Simulation summary

ordered Mn₃Al₀.₅Ga₀.₅C in Fm-3m was studied in LDA, where its magnetization M equals 0.74 μ_B/atom.
As measured, MoIr (Pmma) has a volume of 14.64 Å³/atom (diffraction). Within PET-OMAD-S (machine-learned potential), AuCd-type MoIr is found to have an atomic volume of 14.5 Å3/atom.
Na2VF6 in P-31m was studied in PBE, where its theoretical density equals 2.922 g/cc, its average nearest-neighbour interatomic distance equals 1.977 Å, its lattice parameter a equals 5.442 Å, its unit-cell parameter c equals 4.674 Å and its shortest interatomic distance involving V equals 1.874 Å.
Within PW91, BiScO₃ (bismuth scandate) in Pm-3m (lattice parameters set to BiAlO₃ values) is found to have a computed smallest direct gap of 1.373 eV.
Experiment gives GeO2 (P3221) a volume of 13.54 Å³/atom (298 K, diffraction). alpha-quartz GeO2 in P3221 was studied in PBEsol, where its atomic volume equals 13.6 Å3/atom.
Within r2SCAN, ScGa₂N₃ in P3m1 is found to have a second-order elastic constant C33 of 337.1 GPa, a second-order elastic constant C44 of 38.78 GPa, a ν_VRH of 0.329, a longitudinal acoustic velocity (polycrystalline average) of 7.184 km/s, a polycrystalline transverse sound velocity of 3.626 km/s and a Debye characteristic temperature from elastic data of 522.1 K.
HfMoN₂ in P-3m1 ((0001) in-plane biaxial strain of -3%) was studied in PBE (remark: doubtful), where its average Fermi velocity equals 3.756 10⁵ m/s.
Within PBEsol, In₂AlP₂Sb in Imm2 is found to have a formation energy of -0.18 eV atom⁻¹.
MoSSe in P3m1 was studied in optB88-vdW, where its atomic volume equals 19.7 Å3/atom.
NiPtF₆ in R-3 ((0001) in-plane biaxial strain of -0.75%) was studied in LDA, where its strain perpendicular to the (0001) plane equals 0.731 %.
GeSiO4 in C2 (+2.4% biaxial strain in the (001) plane, other dimensions held) was studied in LDA, where its average electron effective mass equals 1.07 m₀.
ordered CdS₀.₅Se₀.₅ in P3m1 was studied in HSE06@PBE, where its computed energy gap equals 1.48 eV.
1T-vanadium ditelluride in P-3m1 was studied in HSE06, where its computed energy gap equals 0.00 eV.
Within PBE, ordered Ta₁.₅Nb₁.₅Ge in R32 is found to have a formation energy of -0.20 eV atom⁻¹.
Measurements on K2SnBr6 (phase not stated) find a formation enthalpy of -1218 kJ/mol (298 K). Within r2SCAN, cubic K2SnBr6 in Fm-3m is found to have a formation energy of -1.47 eV atom⁻¹.
Within vdW-DF2, ZrPtS₄ in P2/m is found to have a computed energy gap of 0.72 eV.
As measured, Se (P3221) has a volume of 26.10 Å³/atom (diffraction). Within PET-OMat-S (machine-learned potential), trigonal Se in P3221 is found to have an atomic volume of 29.8 Å3/atom.
Within PBE, LuScTa₂O₈ in P2 ((001) in-plane biaxial strain of -0.75%) (remark: doubtful) is found to have an average electron effective mass of 1.92 m₀.
NbCrPb in P-62m was studied in PBE, where its magnetization M equals 0.67 μ_B/atom.
As measured, SiO2 (P42/mnm) at ambient pressure has an optical gap of 8.75 eV (single crystal, 290 K, optical absorption threshold). SiO₂ (silica) in Cc (under an applied pressure of 6 GPa) was studied in HSE06@PBE, where its computed smallest direct gap equals 7.883 eV.
Within PBEsol, CoAuTe₄ in P2₁/c is found to have an electronic DOS in a window of about ±0.4 eV centered on the Fermi energy of 0.515 states/eV per atom.
Within PBEsol, a 2D slab of CuTe₂Cl is found to have a computed smallest direct gap of 1.157 eV.
Li₇TaO₆ in R3 was studied in MACE-MPA-0 (machine-learned potential), where its atomic volume equals 9.6 Å3/atom.
Within PBE0, TiSiO₄ (titanium orthosilicate) in Cmmm (uniaxially strained by +2% along [001]) is found to have a computed energy gap of 3.35 eV.
Within PBEsol, Pb₂SiSe₄ in P2₁/c ((001) in-plane biaxial strain of +1.5%) is found to have a computed smallest direct gap of 1.604 eV.
tetragonal zirconia ((001) in-plane biaxial strain of +3.6%) was studied in PBE, where its strain perpendicular to the (001) plane equals -1.216 %.
Within HSE06, AgCoO₂ (silver cobalt oxide) in R-3m (applied [0001]–[11-20] shear of +4.5%) is found to have a computed smallest direct gap of 3.456 eV.
InGa₂N₃ in R3 ((0001) in-plane biaxial strain of -1.2%) was studied in SevenNet-0 (machine-learned potential), where its atomic volume equals 12.9 Å3/atom.
Within PBEsol, Cd₂ZnTe₃ in Imm2 is found to have an atomic volume of 32.0 Å3/atom.
Experiment gives Ti3Al (P63/mmc) a volume of 16.72 Å³/atom (300 K, diffraction). Within WC, Ti₃Al (trititanium aluminide) in P6₃/mmc is found to have an atomic volume of 16.2 Å3/atom.
In₂GaP₃ in P3m1 was studied in SCAN (remark: doubtful: it includes the strain energy of another functional's geometry), where its formation energy equals -0.35 eV atom⁻¹.
Na2PO8Cl in P3 (+1.5% uniaxial strain along [0001]) was studied in PBEsol, where its atomic volume equals 25.7 Å3/atom.